Calculated properties

With r2SCAN, we obtain for Hf substituting for Ta in TaIr4Al5 (space group P4/mmm) (1 in 4) a density of states N(E) averaged over approximately E_F ± 0.4 eV of 0.231 states/eV per atom.

With r2SCAN, we obtain for a neutral vacant P site (site 2 of 2) in triclinic Ga6P2AsSb3 (space group P1) (relative to the pure elements, supercell of 24 atoms) a defect formation energy of 3.0 eV.

With r2SCAN, we obtain for orthorhombic lead tin sulfide Pb2SnS3 (space group Immm) a V/N of 26 A^3/atom.

With r2SCAN-L, we obtain for a neutral vacant Ag site in tetragonal Mg-Au-Ag compound Mg2AuAg (space group P4/mmm) (relative to the pure elements, supercell of 32 atoms) (remark: doubtful: it includes the strain energy of another functional's geometry) a defect formation energy of 0.4 eV.

With PBEsol, we obtain for BaMg2Ge2 (space group I4/mmm) a V/N of 24 A^3/atom. Measurements on BaMg2Ge2 (I4/mmm) find a volume of 24.71 Å³/atom (diffraction).

With PBEsol, we obtain for tetragonal Mo-Co compound MoCo8 (space group I4/mmm) a bulk elastic modulus of 250 GPa.

With r2SCAN+SOC, we obtain for cubic Li-Zr-Rh-Pb compound LiZrRhPb (space group F-43m) a calculated energy band gap of 1.3 eV.

With r2SCAN+SOC, we obtain for a neutral Al antisite on the Ga site in hexagonal Zr-Ga-Al compound Zr6GaAl (space group P-6m2) (relative to the pure elements, supercell of 48 atoms) a defect formation energy of 0.1 eV.